Simulation summary

Experimentally, BaTiO3 (P4mm) has a band gap of 3.1 eV (single crystal). At the HISS level, tetragonal BTO (on the r2SCAN structure) shows a calculated VBM–CBM gap of 4.03 eV.
According to revPBE+D3, thenardite (sodium sulphate) has a calculated VBM–CBM gap of 5.39 eV.
As measured, Bi2Mo2O9 (P21/c) has an optical gap of 2.7 eV (direct transition assumed, diffuse reflectance Tauc plot). According to revPBE, beta-Bi2Mo2O9 has a calculated VBM–CBM gap of 2.99 eV.
At the r²SCAN+D3 level, SrIn2As2 in P63/mmc shows a calculated VBM–CBM gap of 0.12 eV.
In the lab, CsGeB3O7 (Pna21) shows a band gap of 5.76 eV. According to CAM-B3LYP, CsGeB3O7 in Pna21, orthorhombic (on the r2SCAN structure) has a calculated VBM–CBM gap of 9.90 eV.
In experiments on AgAlTe2 (I-42d), the band gap is 2.27 eV (chalcopyrite, 300 K). According to r²SCAN+rVV10, chalcopyrite silver aluminium telluride has a calculated VBM–CBM gap of 1.71 eV.
In the lab, K4Ge(P2S6)2 (monoclinic) shows a band gap of 3.0 eV (single crystal). According to DFT-PBE, K4Ge(P2S6)2 in C2/c, monoclinic has a calculated VBM–CBM gap of 2.15 eV.
Experimentally, CuP2 (P21/c) has a band gap of 1.55 eV (optical absorption edge at room temperature). At the r²SCAN0 level, copper diphosphide in P21/c, monoclinic shows a calculated VBM–CBM gap of 2.35 eV.
At the DFT-PBE level, inyoite (CaB3O3(OH)5·4H2O) shows a calculated VBM–CBM gap of 5.16 eV.
In experiments on NiNb2O6 (Pbcn), the band gap is 2.2 eV (columbite-type orthorhombic). According to HISS, columbite nickel niobate (on the r2SCAN+U structure) has a calculated VBM–CBM gap of 4.96 eV.
According to rev-vdW-DF2, cubic silver orthophosphate has a calculated VBM–CBM gap of 0.14 eV.
At the HSE06+D3 level, InI in Cmcm shows a calculated VBM–CBM gap of 1.30 eV.